| Formula | Symmetry | Case | Functional | Remark | Result | experiment |
|---|---|---|---|---|---|---|
| ZnSiN$_2$ | #156 | (0001) plane strained biaxially by -1.2% | B3LYP | - | computed band gap 2.45 eV | - |
| 4H-ZnS | - | (0001) plane strained biaxially by -3% | PBE | - | ε$_⊥$ (normal to the (0001) plane) 1.785 % | - |
| ZrWO5 | Pmn21 | +2.4% biaxial strain in the (010) plane | PBEsol | - | lattice constant a 3.931 angstrom; unit cell dimension b 3.858 angstrom; lattice parameter c 13.71 angstrom; mass density 5.670 g/cm^3; average nearest-neighbour interatomic distance 1.907 angstrom; shortest O–neighbor distance in the first coordination shell 1.777 angstrom | - |
| RbGeI3 | Pm-3m | - | CHGNet 0.3.0 (machine-learned potential) | - | mean atomic volume 43.1 Å³/atom | volume 43.07 Å³/atom (diffraction) |
| Bi$_3$FeAl$_2$O$_9$ (bismuth iron aluminum oxide) | #123 | - | PBE | - | ΔE$_f$ -1.68 eV/atom | - |
| ordered Cd$_{0.5}$Zn$_{0.5}$TiO$_3$ | #146 | - | PBEsol | doubtful | electron band mass 2.41 m0 | - |
| InAlNSb | #156 | - | PET-OMat-S (machine-learned potential) | - | c$_{44}$ 17.25 GPa | - |
| ordered W$_{0.5}$Mo$_{0.5}$O$_3$ | #191 | - | LDA | - | lattice constant a 7.359 angstrom; lattice parameter c 7.561 angstrom; mass density 5.279 g/cm^3; average nearest-neighbour interatomic distance 1.890 angstrom | - |
| ordered Sn$_{0.75}$Si$_{0.25}$C | #38 | ordered Imm2 structure | rSCAN | doubtful: it includes the strain energy of another functional's geometry | ΔE$_f$ 0.55 eV/atom | - |
| ordered CoGe$_{0.5}$Si$_{0.5}$ | #11 | - | r2SCAN | - | D(E) averaged from about 0.2 eV below to about 0.2 eV above E$_F$ 0.290 states/eV per atom; spin polarization near the Fermi level -2.77 %; largest local spin magnetic moment μ$_{spin}$ 0.662 μ_B | - |
| Hf$_3$Co$_3$Ge$_2$Si | #189 | - | PET-OMat-S (machine-learned potential) | - | lowest q = 0 optical phonon frequency ν$_{opt}$ (minus sign if imaginary) 53.06 cm-1 | - |
| bcc Co | - | - | r2SCAN | - | magnetic moment per atom 1.92 μB per atom | saturation moment per atom 1.41 μB (bcc) |